DFT results

ordered CdS₀.₂₅Se₀.₇₅ (space group #6) by HSE06 hybrid DFT → lattice parameter a 7.453 angstrom, b-axis lattice constant 4.303 angstrom, length of lattice vector c 14.02 angstrom
CsBF4 (space group Pnma) by r2SCAN meta-GGA → lattice parameter a 9.695 angstrom, b-axis lattice constant 5.748 angstrom, length of lattice vector c 7.649 angstrom [observed: a = 9.66, b = 5.895, c = 7.637 Å (diffraction, on the paper's own axes)]
hexagonal close-packed aluminium, substitutional niobium impurity (Nb(Al)), 5.56% Nb by r2SCAN meta-GGA → lattice parameter a 2.807 angstrom, length of lattice vector c 4.683 angstrom, average of the 12 shortest interatomic distances from the doping site 2.805 angstrom, relative change in volume per atom 0.025 %
Ca3FeN3 (space group P63/m) by r2SCAN meta-GGA → lattice parameter a 7.167 angstrom, length of lattice vector c 4.962 angstrom
Ti4Al3 (space group Cmmm), Zn substituting for Al, 1 in 12 by r2SCAN meta-GGA → lattice parameter a 5.129 angstrom, b-axis lattice constant 8.899 angstrom, length of lattice vector c 4.932 angstrom, average of the 12 shortest interatomic distances from the doping site 2.770 angstrom, relative change in volume per atom -0.525 %
Sr2Pd4P3Sb (space group P-4m2), Pb substituting for Sb, 1 in 4 by r2SCAN meta-GGA → lattice parameter a 4.339 angstrom, length of lattice vector c 10.33 angstrom, average of the 4 shortest interatomic distances from the doping site 2.717 angstrom, relative change in volume per atom 0.376 %
magnesium vanadium oxide (MgVO₃) (space group #63), arsenic at the oxygen position (As(O)) (4-fold site), 1 in 18 by r2SCAN meta-GGA → lattice parameter a 5.332 angstrom, b-axis lattice constant 9.935 angstrom, length of lattice vector c 5.265 angstrom, average of the 4 shortest interatomic distances from the doping site 2.511 angstrom, relative change in volume per atom 0.158 %
Rb₃As₂ (space group C2/c), K on the Rb site (10-fold site), 1-in-18 replacement by r2SCAN meta-GGA → lattice parameter a 9.056 angstrom, b-axis lattice constant 9.265 angstrom, length of lattice vector c 9.102 angstrom, average of the 10 shortest interatomic distances from the doping site 3.671 angstrom, relative change in volume per atom -0.671 %
Fe₃Co₃Ni₄ intermetallic (space group #156) by DFT (PBEsol) → lattice parameter a 2.460 angstrom, length of lattice vector c 20.20 angstrom
BiSbTe₃ (space group #160) by r²SCAN+D3(BJ) → lattice parameter a 4.337 angstrom, length of lattice vector c 31.14 angstrom, ρ 7.007 g cm⁻³, average nearest-neighbor distance 3.060 angstrom, average spacing between adjacent layers 10.38 angstrom
scandium tantalum carbide (ScTaC₂) (space group #59), boron at the carbon position (B(C)) (next to 2 Sc and 4 Ta), 6.25% B by r2SCAN meta-GGA → lattice parameter a 3.211 angstrom, b-axis lattice constant 4.537 angstrom, length of lattice vector c 6.490 angstrom, average of the 6 shortest interatomic distances from the doping site 2.312 angstrom, relative change in volume per atom 0.672 %
indium(III) antimonide-I, niobium at the indium position (Nb(In)), 1 in 16 by r2SCAN meta-GGA → lattice parameter a 6.545 angstrom, average of the 4 shortest interatomic distances from the doping site 2.765 angstrom, relative change in volume per atom -0.564 %
PdAl (space group P213), Mg substituting for Pd, 25% Mg by r2SCAN meta-GGA → lattice parameter a 4.955 angstrom, average of the 13 shortest interatomic distances from the doping site 2.850 angstrom, relative change in volume per atom 5.696 %
strontium palladium copper arsenide (Sr₂PdCuAs₂) (space group #187) by r2SCAN meta-GGA → lattice parameter a 4.262 angstrom, length of lattice vector c 8.801 angstrom
C₂Ge₂Si₃ (space group #8) by r2SCAN meta-GGA → lattice parameter a 5.971 angstrom, b-axis lattice constant 3.447 angstrom, length of lattice vector c 20.50 angstrom
Ag₂GeHgSSe₃ (space group #8), tin at the germanium position (Sn(Ge)), 1 in 4 by r2SCAN meta-GGA → lattice parameter a 8.266 angstrom, b-axis lattice constant 8.352 angstrom, length of lattice vector c 7.284 angstrom, average of the 4 shortest interatomic distances from the doping site 2.522 angstrom, relative change in volume per atom 1.579 %
zinc tungsten nitride (Zn₃WN₄) (space group #31) by HSE06 hybrid DFT → lattice parameter a 6.539 angstrom, b-axis lattice constant 5.658 angstrom, length of lattice vector c 5.316 angstrom [observed: a = 6.56, b = 5.681, c = 5.324 Å (synchrotron powder XRD, on the paper's own axes)]
HgZnSe2 (space group I-42d), In substituting for Zn, 1 in 8 by r2SCAN meta-GGA → lattice parameter a 6.002 angstrom, length of lattice vector c 11.79 angstrom, average of the 4 shortest interatomic distances from the doping site 2.621 angstrom, relative change in volume per atom 2.751 %
MgCd4S5 (space group I-4), Te substituting for S (next to 3 Cd and 1 Mg), 5% Te by r2SCAN meta-GGA → lattice parameter a 9.276 angstrom, length of lattice vector c 5.871 angstrom, average of the 4 shortest interatomic distances from the doping site 2.767 angstrom, relative change in volume per atom 1.723 %
TiS₃ (titanium trisulphide) (space group #11), aluminum at the sulfur position (Al(S)) (site 2 of 3), 1 in 24 by r²SCAN+D3(BJ) → lattice parameter a 4.964 angstrom, b-axis lattice constant 3.399 angstrom, length of lattice vector c 8.707 angstrom, avg. dopant–NN distance 2.186 angstrom, relative change in volume per atom -0.346 %
WMoSe2Te2 (space group P-3m1), Br substituting for Te (site 2 of 2), 1 in 16 by r²SCAN+D3(BJ) → lattice parameter a 3.399 angstrom, length of lattice vector c 27.31 angstrom, average of the 3 shortest interatomic distances from the doping site 2.608 angstrom, relative change in volume per atom -0.292 %
Nb2VAu (space group P4/mmm), Ta substituting for Nb, 12.5% Ta by r2SCAN meta-GGA → lattice parameter a 3.245 angstrom, length of lattice vector c 6.342 angstrom, average of the 14 shortest interatomic distances from the doping site 2.966 angstrom, relative change in volume per atom -0.115 %
Ge₈SSe₂Te₅ (space group #6) by HSE06 hybrid DFT → lattice parameter a 9.963 angstrom, b-axis lattice constant 4.063 angstrom, length of lattice vector c 11.03 angstrom
tantalum selenide (Ta₅Se₈) (space group #12) by r2SCAN meta-GGA → lattice parameter a 12.18 angstrom, b-axis lattice constant 7.326 angstrom, length of lattice vector c 8.580 angstrom